First-principles data

Task: estimate the r²SCAN result for sodium barium mercury antimonide (Na2BaHgSb2) (P3m1).
Answer: G-modulus 17.7 GPa and Young's modulus 44.8 GPa

Q: What does r²SCAN give for LaNi2P2 (I4/mmm)?
A: The G-modulus is 50 GPa and the Young's modulus is 129 GPa.

Q: What does r²SCAN give for promethium niobium oxide (PmNbO4) (C2/c)?
A: The G-modulus is 54 GPa and the Young's modulus is 142 GPa.

Q: What does r2SCAN+rVV10 give for double perovskite MoMgBa2O6?
A: The G-modulus is 86 GPa and the Young's modulus is 213 GPa.

Q: What does r²SCAN give for barium zinc sulfide (BaZn3S4) (I-4m2)?
A: The G-modulus is 34.4 GPa and the Young's modulus is 88.4 GPa.

Task: estimate the r²SCAN result for MAX-phase AlCr2C.
Answer: G-modulus 133.8 GPa and Young's modulus 317 GPa
In the lab, it shows a shear modulus of 116 GPa (sample of density 5.1 g/cm3) and a Young's modulus of 285 GPa (ceramic).

Q: What does r²SCAN give for cadmium scandium tantalum oxide (Cd2ScTaO6) (P21/c)?
A: The G-modulus is 84 GPa and the Young's modulus is 220 GPa.

Q: What does r²SCAN give for Pa2C2O (P-3m1)?
A: The G-modulus is 66.4 GPa and the Young's modulus is 176 GPa.

Task: estimate the r2SCAN+rVV10 result for KICl2 (Pbca).
Answer: G-modulus 5.4 GPa and Young's modulus 14.3 GPa

Q: What does r²SCAN give for Ruddlesden-Popper PbBa2O4 (I4/mmm)?
A: The G-modulus is 48 GPa and the Young's modulus is 123 GPa.

Q: What does r²SCAN give for lanthanum thorium oxide (La2ThO5) (R-3m)?
A: The G-modulus is 60 GPa and the Young's modulus is 156 GPa.

Q: What does r²SCAN give for NaSn2 (P6/mmm)?
A: The G-modulus is 16 GPa and the Young's modulus is 42 GPa.

Task: estimate the r²SCAN result for sodium barium gallium hydride (NaBaGaH6) (F-43m).
Answer: G-modulus 19.6 GPa and Young's modulus 49.2 GPa

Task: estimate the r²SCAN result for lead protactinium zirconium oxide (PbPa2ZrO8) (I-4).
Answer: G-modulus 39 GPa and Young's modulus 108 GPa

Q: What does r²SCAN give for the Yb-In-Sn compound Yb2InSn2 (P4bm)?
A: The G-modulus is 28.3 GPa and the Young's modulus is 70.9 GPa.

Task: estimate the r²SCAN result for Nb2Sn3CdBa6O18 (I4/m).
Answer: G-modulus 79 GPa and Young's modulus 201 GPa

Q: What does r²SCAN give for B1 ZnO?
A: The G-modulus is 75 GPa and the Young's modulus is 198 GPa.
Measurements on ZnO (P63mc) find a Young's modulus of 125 GPa (ceramic, approximate, extrapolated to zero porosity, ultrasonic velocity). Measurements on ZnO (wurtzite, P63mc) find a shear modulus of 45 GPa.

Q: What does r²SCAN give for WNiSi (Cmcm)?
A: The G-modulus is 156 GPa and the Young's modulus is 398 GPa.

Task: estimate the r2SCAN+rVV10 result for CsSrI3 (R-3).
Answer: G-modulus 3.1 GPa and Young's modulus 8.2 GPa

Task: estimate the r²SCAN result for lutetium niobium carbide (LuNbC2) (R-3m).
Answer: G-modulus 170.5 GPa and Young's modulus 407 GPa

Task: estimate the r²SCAN result for dysprosium sulfide (Dy5S6) (C2/m).
Answer: G-modulus 51 GPa and Young's modulus 126 GPa

Task: estimate the r²SCAN result for Ca2OF2 (P-3m1).
Answer: G-modulus 45 GPa and Young's modulus 116 GPa

Q: What does r2SCAN+rVV10 give for SiO2 (P21/c)?
A: The G-modulus is 34.5 GPa and the Young's modulus is 74.8 GPa.
Experiment gives SiO2 (P3121) a shear modulus of 44.3 GPa (295 K, Voigt-Reuss-Hill average of measured elastic constants). Experiment gives SiO2 (amorphous, fused silica) a Young's modulus of 72 GPa (298 K).

Q: What does r²SCAN give for YMgSn (I4/mmm)?
A: The G-modulus is 42 GPa and the Young's modulus is 103 GPa.

Q: What does r2SCAN+rVV10 give for potassium silver telluride (K3AgTe2) (Ibam)?
A: The G-modulus is 3.8 GPa and the Young's modulus is 10.5 GPa.

Task: estimate the r²SCAN result for gadolinium nickel boride (GdNiB4) (Cmmm).
Answer: G-modulus 149.9 GPa and Young's modulus 358 GPa

Q: What does r²SCAN give for lanthanum zinc tin oxide (La2ZnSnO6) (P21/c)?
A: The G-modulus is 61 GPa and the Young's modulus is 162 GPa.

Task: estimate the r2SCAN+rVV10 result for TeO2 (P212121).
Answer: G-modulus 24.4 GPa and Young's modulus 62.3 GPa
Measurements on TeO2 (P41212) find a Young's modulus of 45 GPa. Measurements on TeO2 (paratellurite, P41212) find a shear modulus of 19 GPa (298 K, isotropic average).

Q: What does r2SCAN+rVV10 give for orthorhombic MgSiN2 (Pna21)?
A: The G-modulus is 113 GPa and the Young's modulus is 283 GPa.
As measured, it has a shear modulus of 113 GPa (powder) and a Young's modulus of 281 GPa (powder).

Task: estimate the r²SCAN result for sodium gallium selenide (NaGaSe2) (I-42d).
Answer: G-modulus 9.4 GPa and Young's modulus 25.7 GPa

Q: What does r²SCAN give for Ba2RhPaO6 (Fm-3m)?
A: The G-modulus is 67 GPa and the Young's modulus is 175 GPa.

Q: What does r²SCAN give for the Li-Ni-Ga compound LiNi2Ga3 (Immm)?
A: The G-modulus is 53 GPa and the Young's modulus is 140 GPa.